Computed values

Formula & Symmetry & Case & experimental value & Functional & Remark & Result \\
\hline
GaAlSb2 & No. 115 & at 4 GPa & - & PBE & without LO-TO splitting & maximum zone-center phonon frequency (no LO-TO splitting) 341 cm-1 \\
SnSSe & - & sheet & - & rSCAN & doubtful & valence band maximum below the vacuum level 6.66 eV \\
pyrite-type RuS2 & Pa-3 & - & volume 14.72 Å³/atom (diffraction) & PBEsol & - & atomic volume 14.5 Å³ per atom \\
rock-salt HfN & Fm-3m & - & volume 11.53 Å³/atom (diffraction) & rev-vdW-DF2 & - & atomic volume 11.5 Å³ per atom \\
CdZnSSe & No. 156 & (0001)-plane biaxial strain: +1.5%, cell clamped out of plane & - & PBEsol+D3 & - & hole effective mass m_h* harmonically averaged over directions 0.281 mₑ \\
zirconium trisulfide & No. 11 & - & optical gap 2.2 eV (ZrSe3 type, optical absorption) & HSE06@PBE & - & computed energy band gap 2.15 eV \\
GeSb2SeTe3 & - & nanosheet, biaxially strained in plane by +1% & - & HSE06@PBE & - & computed lowest direct band-gap energy E_dir 1.072 eV \\
InAlSb2 & Pmn21 & -1.5% biaxial strain in the (100) plane & - & PBEsol & without LO-TO splitting & maximum zone-center phonon frequency (no LO-TO splitting) 316 cm-1 \\
TiCoSi & No. 62 & cell parameters taken from VCoSi & - & PBEsol & - & mean nearest-neighbor separation 2.310 Å; average Ti-site bond length (15 nearest neighbors) 2.748 Å \\
CdMg6Se3Te4 & No. 160 & - & - & r2SCAN & - & formation enthalpy -1.13 eV/atom \\
SnSiO4 & No. 216 & - & - & PBE & - & electron band mass 0.45 mₑ \\
tetragonal hafnia & - & - & HfO2 (phase not stated): static permittivity 25 (298 K) & PBEsol & doubtful & static ε_r 61.4 \\
zinc-blende CuCl & F-43m & - & band gap 3.39 eV (2 K) & PBEsol & - & computed energy band gap 0.55 eV \\
Pb2SbTaS6 & No. 12 & - & - & SevenNet-l3i5 (machine-learned potential) & - & B_0 53 GPa \\
WMoO6 & No. 65 & at 15 GPa & - & PET-OMat-S (machine-learned potential) & - & atomic volume 14.2 Å³ per atom \\
zirconium tetrafluoride & No. 13 & - & ZrF4 (C2/c): density 4.5 g/cm³ & r²SCAN+D3(BJ) & - & ρ 4.609 g/cm3; mean nearest-neighbor separation 2.112 Å; a 5.470 Å; length of lattice vector b 4.965 Å; unit-cell edge length c 4.981 Å; angle β between the conventional lattice vectors a and c 117.0 deg \\
MoHfS4 & No. 187 & - & - & rVV10 & without LO-TO splitting & maximum zone-center phonon frequency (no LO-TO splitting) 406 cm-1 \\
LuAl3O6 & No. 146 & under uniaxial strain of -0.8% in the [1-100] direction & - & PBE & - & a 5.014 Å; unit-cell edge length c 13.41 Å; ρ 5.970 g/cm3; mean nearest-neighbor separation 1.911 Å; d_min(Al–first shell) 1.860 Å; longest Al–X distance (X = first-shell neighbor) 2.025 Å \\
Ga3AsSb2 & No. 44 & cell parameters taken from In3AsSb2 & - & PET-MAD-S 1.6 (machine-learned potential) & without LO-TO splitting & maximum zone-center phonon frequency (no LO-TO splitting) 191 cm-1 \\
Mg3ZnO4 & No. 215 & (001) biaxial strain, ε = -1% & - & PBE & - & elastic strain energy 0.886 meV/atom; mean biaxial stress (tension positive) -1.091 GPa \\
Hf3RuN2 & No. 9 & - & - & PET-OMat-S (machine-learned potential) & - & formation enthalpy -1.00 eV/atom \\
Hg2SSe & P63mc & - & - & PBE & doubtful & C44 12.26 GPa; Poisson's ratio (Voigt–Reuss–Hill average) 0.360; speed of sound (longitudinal, polycrystalline) 2.958 km s⁻¹; polycrystalline transverse sound velocity 1.384 km s⁻¹; θ_D from the mean sound velocity 151.1 K \\
MgAl2O4 spinel & Fd-3m & - & - & PBEsol & - & computed lowest direct band-gap energy E_dir 5.230 eV \\
ScCoTeSe & P3m1 & - & - & PBEsol & - & density of states within about 0.2 eV of the Fermi energy 0.880 states/eV per atom; mean Fermi speed 2.801 10⁵ m/s \\